| Crystal | Space group | System | Functional | Remark | Result | experiment |
|---|---|---|---|---|---|---|
| CoCl3 | R-3 | sheet, 3 layers | HSE12s | - | theoretical smallest direct gap 3.755 eV | - |
| MgTaNi2 | P4/mmm | (110) surface, 8.7 Å film | SG4 | doubtful: it includes the strain energy of another functional's geometry | surface energy 1.88 J/m² | - |
| AgC4NH3I | P-1, triclinic | - | r2SCAN+D3(BJ) | - | lattice constant a 4.591 Å; lattice constant b 7.577 Å; lattice constant c 9.292 Å | a = 4.592, b = 7.819, c = 9.325 Å (single crystal, 110 K, single-crystal X-ray diffraction, on the paper's own axes) |
| perovskite ZnKF3 | - | Na substitutional on K (Na_K), 1 in 8 | PBEsol | - | lattice constant a 4.050 Å; mean distance from the doped site to its 12 nearest neighbours 2.831 Å; change in volume per atom -0.612 % | - |
| Mn4MgO8 | C2, monoclinic | S substitutional on O (S_O) (site 4 of 4), 1 in 16 | HSE06 | - | theoretical widest gap near the Fermi level 1.808 eV; theoretical gap between filled and empty levels 1.808 eV; net spin moment of the cell 0.000 μB; largest spin moment on one atom 3.433 μB | - |
| YbK2CsP2O8 | P-3m1, trigonal | - | PBEsol | - | lattice constant a 5.740 Å; lattice constant c 7.582 Å | a = 5.62, c = 7.998 Å (293 K, diffraction) |
| UK2F6 | P-62m, hexagonal | (10-10) face, 5.7 Å film | r2SCAN | - | electron affinity 2.70 eV | - |
| Ga2In2Mg7 | C2/m, monoclinic | - | PET-OMat-S (machine-learned potential) | - | bulk modulus 39 GPa | - |
| EuZn2SiGe | Cmcm | - | HSE06 | doubtful: it includes the strain energy of another functional's geometry | energy of mixing from EuZn2Si2 and EuZn2Ge2 in the I4/mmm structure 0.464 meV/atom | - |
| AlGaIn2S6 | C2/c, monoclinic | (010) face, 7.8 Å film | r2SCAN | - | surface energy 0.31 J/m² | - |
| Sr2GeS4 | P21/m, monoclinic | Lu substitutional on Sr (Lu_Sr) (site 2 of 2), 1 in 8 | LDA | doubtful: the moment doesn't fit the electron count, so bands are partly filled on this k-mesh | net spin moment of the cell 0.836 μB; largest spin moment on one atom 0.107 μB | - |
| ZnHg4Cd2Te7 | Cm, monoclinic | Bi substitutional on Te (Bi_Te) (site 4 of 7), 1 in 21 | r2SCAN | - | substitution energy 2.05 eV | - |
| Cu3P2O8 | R3, rhombohedral | Sn substitutional on P (Sn_P) (site 1 of 2), 1 in 4 | r2SCAN | not the ground state | largest spin moment on one atom 0.664 μB | - |
| W3MoO8 | Cm | neutral W vacancy (site 3 of 3), 36-atom cell | r2SCAN+rVV10 | - | density of states within about 0.4 eV of the Fermi level 0.131 states/eV per atom | - |
| HfBe2 | P6/mmm, hexagonal | (11-20) face, 9.4 Å film | r2SCAN+rVV10 | - | theoretical band gap 0.00 eV | - |
| Rh5NbScZr5 | P1, triclinic | far pair | HSEsol | - | density of states within about 0.4 eV of the Fermi level 0.492 states/eV per atom | - |
| Cu3CaO4 | Cmmm, orthorhombic | Sc substitutional on Ca (Sc_Ca), 1 in 4 | HSE06 | doubtful | net spin moment of the cell 3.91 μB; largest spin moment on one atom 0.648 μB | - |
| In2Rh | P4/mmm, tetragonal | Ru substitutional on Rh (Ru_Rh), 1 in 8 | MACE-MPA-0 (machine-learned potential) | - | substitution energy 0.66 eV | - |
| CoFe11 | P-6m2, hexagonal | - | LAK | - | density of states within about 0.4 eV of the Fermi level 1.300 states/eV per atom | - |
| Al2AuZr2 | P4/mbm, tetragonal | - | EAM (force field) | - | elastic constant C11 53.61 GPa; elastic constant C12 146.0 GPa; elastic constant C13 97.54 GPa; elastic constant C33 107.5 GPa; elastic constant C44 28.40 GPa | - |
| CuYSi | Pmmm, orthorhombic | neutral Y monovacancy (V_Y) (next to 4 Cu and 8 Si), 24-atom cell | PBEsol | - | density of states within about 0.4 eV of the Fermi level 0.535 states/eV per atom | - |
| Ni2FeMn | Pmmm, orthorhombic | (110) face, 6.0 Å film | PET-OMat-S (machine-learned potential) | not the ground state | surface energy 1.96 J/m² | - |
| wolframite-type TaScO4 | - | Mo substitutional on Ta (Mo_Ta), 1 in 4 | HSE06 | doubtful | theoretical widest gap near the Fermi level 2.134 eV | - |
| SnZrS2Se2 | P3m1, trigonal | Sb substitutional on S (Sb_S) (next to 3 Zr), 1 in 8 | vdW-DF-cx | doubtful: it includes the strain energy of another functional's geometry | substitution energy 3.04 eV | - |